Calculated properties

crystal & symmetry & case & experiment & method & remark & result \\
\hline
Ti5Nb & Amm2, orthorhombic & - & - & GGA-PBEsol & - & mean atomic volume 16.8 Å^3/atom \\
Sr4PBiS & I4mm, tetragonal & - & - & HSE & - & effective mass of electrons 0.13 m_0 \\
GaAlAsSb & P3m1 & - & - & r²SCAN & - & bulk modulus B 61 GPa \\
MnCo5P & P4/mmm, tetragonal & - & - & GGA-PBEsol & - & magnetic moment per atom 0.29 Bohr magnetons per atom \\
ditantalum pentoxide (Ta2O5) & Pnma, orthorhombic & - & - & r²SCAN & - & photon energy at which the absorption coefficient reaches 10 μm⁻¹ 4.164 eV; optical reflectivity at a wavelength of 589 nm 14.50 %; k at 589 nm 0.000 \\
orthorhombic caesium lead bromide & - & - & - & TPSS & doubtful: it includes the strain energy of another functional's geometry & E_f -1.41 eV atom⁻¹ \\
SrAg2Te2 & I4/mmm, tetragonal & - & - & rev-vdW-DF2 & - & Voigt–Reuss–Hill shear modulus 13.36 GPa; isotropic Young's modulus in the Voigt–Reuss–Hill (VRH) scheme 36.54 GPa; ΔE (vs. P-3m1 phase) 66.52 meV atom⁻¹; Hill-averaged Poisson ratio 0.367; longitudinal sound speed in the polycrystalline material 3.099 km/s \\
Sr2BiI & P4/mmm, tetragonal & - & - & r²SCAN & - & elastic modulus C44 11.77 GPa; Hill-averaged Poisson ratio 0.241; longitudinal sound speed in the polycrystalline material 3.086 km/s; transverse acoustic velocity vT in polycrystalline form 1.803 km/s; Debye temperature derived from elastic moduli 174.5 K \\
stannite Cu2HgSnSe4 & I-42m, tetragonal & +2.4% biaxial strain parallel to (001) & unstrained Cu2HgSnSe4 (I-42m): volume 24.25 Å³/atom (diffraction) & GGA-PBEsol & - & mean atomic volume 24.6 Å^3/atom \\
SiPd2 & I4/mmm, tetragonal & - & SiPd2 (P-62m): volume 13.94 Å³/atom (diffraction) & SevenNet-0 (machine-learned potential) & doubtful: it relaxed to a cell whose proportions differ from the given one's by over 8% & mean atomic volume 14.4 Å^3/atom \\
Ti3WRu3Co & P4mm, tetragonal & - & - & TM & - & DOS near EF (about ±0.2 eV) 0.441 states/eV per atom; spin polarisation near the Fermi level 4.23 %; largest local spin magnetic moment μ_spin 1.500 μ_B \\
Au3NbSeTe3 & R3m, rhombohedral & - & - & WC & - & effective mass of electrons 0.51 m_0 \\
Cs3Na2Cl3IBr & I-4m2, tetragonal & cell parameters taken from Cs3Ag2Cl3IBr & - & HSE & - & average nearest-neighbor distance 2.992 Å; avg. 1NN shell distance (Na site) 2.577 Å \\
ZnTaNi2 & P4/mmm, tetragonal & - & - & GGA-PBEsol & - & elastic modulus C13 168.6 GPa; elastic modulus C33 234.4 GPa; elastic modulus C44 125.8 GPa; Hill-averaged Poisson ratio 0.332; longitudinal sound speed in the polycrystalline material 4.960 km/s; transverse acoustic velocity vT in polycrystalline form 2.487 km/s \\
Ru2NiSi2 & I4mm, tetragonal & - & - & MACE-MPA-0 (machine-learned potential) & - & mean atomic volume 12.2 Å^3/atom \\
MnNi2Co & I4/mmm, tetragonal & - & - & PBEsol+SOC & - & DOS near EF (about ±0.2 eV) 1.374 states/eV per atom; largest local spin magnetic moment μ_spin 2.582 μ_B; magnitude of the largest atomic orbital magnetic moment 0.054 μ_B \\
Tl2PbF2I4 & I4/mmm, tetragonal & - & - & r²SCAN & - & calculated direct gap Eg,dir 0.429 eV \\
NaLa2TlSe3S & P1 & - & - & PET-MAD-S 1.6 (machine-learned potential) & - & Voigt–Reuss–Hill shear modulus 19.23 GPa; isotropic Young's modulus in the Voigt–Reuss–Hill (VRH) scheme 48.88 GPa; highest zone-center phonon frequency of the computed cell 208.0 1/cm; relative energy vs. Pm ordering 3.768 meV atom⁻¹; Hill-averaged Poisson ratio 0.271; longitudinal sound speed in the polycrystalline material 3.380 km/s \\
Ce2CuAuO2S2 & P2_1/m, monoclinic & - & - & optPBE-vdW & doubtful: it includes the strain energy of another functional's geometry & E_f -2.03 eV atom⁻¹ \\
Mo2O2ICl7 & P1, triclinic & - & - & rSCAN & - & calculated electronic band gap 0.75 eV \\
V2WRu3Si3 & Amm2, orthorhombic & - & - & OFR2 & doubtful: it includes the strain energy of another functional's geometry & E_f -0.37 eV atom⁻¹ \\
Lu3CAs & Cmcm, orthorhombic & - & - & BEEF-vdW & - & DOS near EF (about ±0.2 eV) 0.710 states/eV per atom \\
SnSi2O6 & C222 & -2.4% biaxial strain in the (001) plane & - & r²SCAN & - & first-shell O bond distance (max.) 1.613 Å; relative change in the (001) interplanar spacing 3.122 % \\
Ti3Pb & Cmcm, orthorhombic & - & - & HSE & - & DOS near EF (about ±0.2 eV) 0.658 states/eV per atom \\
wolframite-type ScTaO4 & P2/c & - & - & r²SCAN & - & calculated direct gap Eg,dir 4.620 eV \\
NbSn2S2Se4 & C2/m, monoclinic & - & - & rev-vdW-DF2 & - & E_f -0.52 eV atom⁻¹ \\
V3Ru4Zn & R-3m & - & - & GGA-PBEsol & - & mean atomic volume 13.1 Å^3/atom \\
Zr3ScS4 & Pm-3m & - & - & WC & - & DOS near EF (about ±0.4 eV) 0.644 states/eV per atom \\
ZrS & P4/nmm & +1.5% biaxial strain in the (110) plane & unstrained ZrS (NaCl type, Fm-3m): band gap 0 eV (a metal, no gap) & r²SCAN & - & calculated electronic band gap 0.00 eV \\
FeCoNi2 & I4/mmm, tetragonal & - & - & GGA-PBEsol & - & E_f -0.06 eV atom⁻¹ \\
auric chloride (AuCl3) & P2_1/c, monoclinic & P = 8 GPa & - & r2SCAN+D3(BJ) & - & first-shell Au bond distance (max.) 2.333 Å; dilatation ΔV/V -22.12 % \\
FeSnAl & I4mm, tetragonal & cell parameters taken from FeGaAl & - & r²SCAN & - & magnetic moment per atom 0.33 Bohr magnetons per atom \\